{"compound": "SnNbSr₂O₆", "space_group": "P4/mmm", "method": "PW91", "E_form [eV atom⁻¹]": -2.59}
{"compound": "PbAs₂CSe₅", "space_group": "P3m1", "method": "DFT-LDA", "remark": "doubtful: it includes the strain energy of another functional's geometry", "E_form [eV atom⁻¹]": 0.39}
{"compound": "Ge₂Au₂Te₅", "space_group": "P3m1", "system": "P3m1 order with 14% unlike pairs", "method": "r²SCAN", "remark": "doubtful: it includes the strain energy of another functional's geometry", "E_form [eV atom⁻¹]": -0.03}
{"compound": "Nb₃AsP₂", "space_group": "Imm2", "method": "rSCAN", "remark": "doubtful: it includes the strain energy of another functional's geometry", "E_form [eV atom⁻¹]": -1.01}
{"compound": "sodium stannite (Na₂SnO₂)", "space_group": "P2₁2₁2₁", "method": "r²SCAN", "remark": "doubtful: it includes the strain energy of another functional's geometry", "E_form [eV atom⁻¹]": -1.56}
{"compound": "AuCs₂SbBr₆", "space_group": "P4/mmm", "method": "r²SCAN", "E_form [eV atom⁻¹]": -1.21}
{"compound": "TiZrO4", "space_group": "P-4m2", "method": "GGA-PBEsol", "E_form [eV atom⁻¹]": -3.21, "measured": "TiZrO4 (alloy, Pbcn): formation enthalpy = -2024 kJ/mol (298 K, oxide-melt solution calorimetry)"}
{"compound": "gallium(II) selenide (GaSe)", "system": "free-standing 2D crystal", "method": "r²SCAN", "E_form [eV atom⁻¹]": -0.69}
{"compound": "FeSi", "space_group": "Fm-3m", "method": "GGA-PBEsol", "remark": "not the ground state", "E_form [eV atom⁻¹]": 0.21, "measured": "FeSi (FeSi type, P213): formation enthalpy = -19.2 kcal/mol"}
{"compound": "CdAl2SnO6", "space_group": "P-6m2", "method": "DFT-LDA", "E_form [eV atom⁻¹]": -1.95}
{"compound": "Ni₃PdGeSi₃", "space_group": "Pm", "method": "r²SCAN", "remark": "doubtful: it includes the strain energy of another functional's geometry", "E_form [eV atom⁻¹]": -0.41}
{"compound": "InB₂P₃", "space_group": "Imm2", "method": "GGA-PBEsol", "E_form [eV atom⁻¹]": -0.11}
{"compound": "ordered WSe₀.₅S₁.₅", "system": "free-standing 2D crystal", "method": "PET-OMat-S (machine-learned potential)", "E_form [eV atom⁻¹]": -0.76}
{"compound": "ZrLi₄S₃O", "space_group": "Cmc2₁", "method": "GGA-PBE", "E_form [eV atom⁻¹]": -1.62}
{"compound": "BaGe2O5", "space_group": "P-1", "method": "DFT-LDA", "remark": "doubtful: it includes the strain energy of another functional's geometry", "E_form [eV atom⁻¹]": -2.34}
{"compound": "Ti6AlN7", "space_group": "C2/m", "method": "SevenNet-0 (machine-learned potential)", "E_form [eV atom⁻¹]": -1.67}
{"compound": "GaY₃N₄", "space_group": "P4̄3m", "method": "GGA-PBEsol", "E_form [eV atom⁻¹]": -1.17}
{"compound": "TaScLa₂O₇", "space_group": "Cmmm", "method": "r²SCAN", "E_form [eV atom⁻¹]": -3.48}
{"compound": "Bi2Pd", "space_group": "I4/mmm", "method": "PET-OMat-S (machine-learned potential)", "remark": "doubtful: it includes the strain energy of another functional's geometry", "E_form [eV atom⁻¹]": -0.18}
{"compound": "Fe8Co7Pt", "space_group": "P4/mmm", "method": "r²SCAN", "remark": "doubtful: it includes the strain energy of another functional's geometry", "E_form [eV atom⁻¹]": -0.22}
{"compound": "HfTi₂BaO₆", "space_group": "R32", "method": "r²SCAN", "remark": "doubtful: it includes the strain energy of another functional's geometry", "E_form [eV atom⁻¹]": -3.12}
{"compound": "Nb₃WSTe₇", "space_group": "Pm", "method": "r2SCAN+rVV10", "E_form [eV atom⁻¹]": -0.44}
{"compound": "niobium monoarsenide (NbAs)", "space_group": "I4₁md", "method": "MACE-MPA-0 (machine-learned potential)", "E_form [eV atom⁻¹]": -0.65}
{"compound": "ordered Ba₀.₅Sr₀.₅PbO₃", "space_group": "Fm3̄m", "method": "WC", "E_form [eV atom⁻¹]": -1.72}
{"compound": "HgCd₅S₅Se", "space_group": "P31m", "method": "PBEsol+D3(BJ)", "remark": "doubtful: it includes the strain energy of another functional's geometry", "E_form [eV atom⁻¹]": -0.56}
{"compound": "HfTi₂PbO₆", "space_group": "P4/mmm", "method": "GGA-PBE", "E_form [eV atom⁻¹]": -2.36}
{"compound": "ordered Zr₀.₂₅Ti₀.₇₅Si", "space_group": "Cmc2₁", "method": "PET-OMat-S (machine-learned potential)", "E_form [eV atom⁻¹]": -0.79}
{"compound": "delafossite copper tantalum nitride", "space_group": "R3̄m", "method": "GGA-PBEsol", "remark": "doubtful: it includes the strain energy of another functional's geometry", "E_form [eV atom⁻¹]": -0.81}
{"compound": "In₂AgLiTe₄", "space_group": "I4̄", "method": "GGA-PBEsol", "E_form [eV atom⁻¹]": -0.39}
{"compound": "ScSbO₄", "space_group": "I4̄", "method": "GGA-PBEsol", "E_form [eV atom⁻¹]": -2.05}
{"compound": "PtSnSSe₃", "space_group": "Pm", "method": "rev-vdW-DF2", "remark": "doubtful: it includes the strain energy of another functional's geometry", "E_form [eV atom⁻¹]": -0.37}
{"compound": "GeGa₂Te₄", "space_group": "R3m", "method": "rev-vdW-DF2", "E_form [eV atom⁻¹]": -0.17}